Task: estimate the r2SCANh result for PbRuO3 (P21/m) (at 4 GPa).
Answer: calculated bandgap 0.95 eV

Task: estimate the PBEsol+DMFT result for Y5Nb2O12 (C2/m, #12) (-2% biaxial strain in the (001) plane).
Answer: calculated bandgap 0.00 eV

Q: What does BLYP give for YPd2Al (P63/mmc, #194)?
A: The atomic volume is 19.9 Å³/atom.

Q: What does DFT (PBEsol) give for Mg2AlSi2 (Immm) (-1.6% uniaxial strain along [010])?
A: The atomic volume is 17.7 Å³/atom.

Task: estimate the DFT (PBEsol) result for Ti3PtAu2 (P4/mmm).
Answer: net magnetization 0.13 μ_B/atom

Task: estimate the DFT (PBEsol) result for Ti2WMn3 (P4/mmm, #123).
Answer: average DOS within approximately ±0.2 eV of the Fermi level 0.654 states/eV per atom, spin polarization near the Fermi level -21.15 %, Hill-averaged shear modulus G_H 99.78 GPa, VRH Young's modulus 261.6 GPa, c11 440.2 GPa and c12 142.0 GPa

Task: estimate the DFT (PBEsol) result for NbCo2 (C2/m, #12).
Answer: crystal density 9.453 g/cc, average nearest-neighbor distance 2.503 Å, a-axis lattice constant 8.047 Å, cell parameter along the b axis 3.721 Å, unit-cell parameter c 5.110 Å and angle β between the conventional lattice vectors a and c 104.6 degrees

Q: What does DFT (PBEsol) give for CaLaPd2As2 (P-3m1, #164) (-2.25% biaxial strain in the (0001) plane)?
A: The atomic volume is 20.7 Å³/atom.

Q: What does r2SCAN+D3(BJ) give for β-PbO (Pbcm) (+1.6% uniaxial strain along [001], other dimensions held) (remark: doubtful)?
A: The direction-averaged hole mass m_h (harmonic mean) is 9.175 m₀.

Q: What does DFT (PBEsol) give for Na2VS2F (C2/m) (+2.25% shear strain between [010] and [100])?
A: The average DOS within approximately ±0.4 eV of the Fermi level is 0.436 states/eV per atom, the E_strain is 0.930 meV/atom and the τ is 0.847 GPa.

Task: estimate the MS-PBEl result for MgTi2Pt4Zn (R-3m, #166).
Answer: calculated bandgap 0.00 eV

Task: estimate the DFT (PBEsol) result for TlFeF6 (R-3, #148).
Answer: net magnetization 0.62 μ_B/atom

Task: estimate the rev-vdW-DF2 result for Pd3TeSSe4 (P3m1, #156).
Answer: atomic volume 20.2 Å³/atom

Task: estimate the HSE06 hybrid DFT result for Sn5SSe3Te (I4mm, #107) (at 0.5 GPa).
Answer: calculated minimum direct band gap 0.231 eV

Q: What does HSE12 give for Sc3GeN (Pm-3m, #221) (at 12 GPa)?
A: The average DOS within approximately ±0.2 eV of the Fermi level is 0.383 states/eV per atom.

Task: estimate the DFT (PBEsol) result for AgNaIn2Te4 (I-42m).
Answer: calculated minimum direct band gap 0.227 eV

Task: estimate the HSE06+D3 result for thiourea (CH4N2S) (Pnma) (+1.2% uniaxial strain along [001]).
Answer: a-axis lattice constant 7.413 Å, cell parameter along the b axis 8.506 Å, crystal density 1.445 g/cc, average nearest-neighbor distance 1.139 Å, d_min(S–first shell) 1.704 Å and maximum first-shell S–neighbour separation r_max 1.704 Å
As measured, CH4N2S (Pnma) has a = 7.657, b = 8.588, c = 5.485 Å (diffraction, on the paper's own axes).

Task: estimate the DFT-LDA result for C6H8Cl6Cu2N4 (P-1, #2) (-2.4% biaxial strain in the (001) plane) (remark: not the ground state).
Answer: largest local spin magnetic moment μ_spin 0.059 Bohr magnetons

Q: What does DFT (PBEsol) give for Sc2C (P-3m1, #164) (at 4 GPa)?
A: The atomic volume is 16.7 Å³/atom.

Task: estimate the HSE06 hybrid DFT result for SnPTe3 (P21/m, #11) (on the lattice of SnAsTe3).
Answer: calculated bandgap 0.00 eV

Q: What does PET-MAD-S 1.6 (machine-learned potential) give for Nb5Pb (Cmmm, #65)?
A: The atomic volume is 19.0 Å³/atom.

Q: What does vdW-DF-cx give for LaYTi2O6 (P4/mmm, #123) (on the lattice of LaYSc2O6)?
A: The average DOS within approximately ±0.2 eV of the Fermi level is 0.478 states/eV per atom.

Q: What does SCAN+rVV10 give for TiWAl10 (P312) (remark: doubtful)?
A: The net magnetization is 0.11 μ_B/atom.

Q: What does TM give for CaZr2Mo (P4/mmm)?
A: The average DOS within approximately ±0.2 eV of the Fermi level is 0.926 states/eV per atom and the mean magnitude of the group velocity on the Fermi surface is 2.341 10⁵ m/s.

Task: estimate the DFT (PBEsol) result for CsTlNaYCl6 (F-43m, #216).
Answer: mean electronic dielectric constant ε_∞ 3.153, long-wavelength refractive index n_∞ averaged over polarisation directions 1.776 and birefringence Δn (n_e − n_o) 0.000

Task: estimate the rMS-RPBEl result for Nb2Mn (I4/mmm, #139).
Answer: atomic volume 15.5 Å³/atom

Q: What does r2SCAN+D3(BJ) give for ordered GaBr1.5I1.5 (P-6, #174) (at 3 GPa)?
A: The atomic volume is 31.5 Å³/atom.

Q: What does TASK give for C4H6O2S2 (P-1, #2)?
A: The calculated bandgap is 3.25 eV.

Q: What does PET-MAD-S 1.6+D3(BJ) (machine-learned potential) give for C13H10N4O5 (C2, #5) (at 2 GPa)?
A: The atomic volume is 8.7 Å³/atom.
In the lab, C13H10N4O5 (C2) at ambient pressure shows a volume of 9.89 Å³/atom (120 K, diffraction).

Q: What does DFT (PBEsol) give for Cs3Nb2S11 (C2/c, #15)?
A: The formation energy from the elements is -0.93 eV atom⁻¹.

Q: What does r2SCAN meta-GGA give for PbZn7S7Se (P3m1, #156)?
A: The conduction-band effective mass is 1.03 m₀.

Task: estimate the mBJ result for Li2InBiCl6 (R-3).
Answer: direction-averaged hole mass m_h (harmonic mean) 0.956 m₀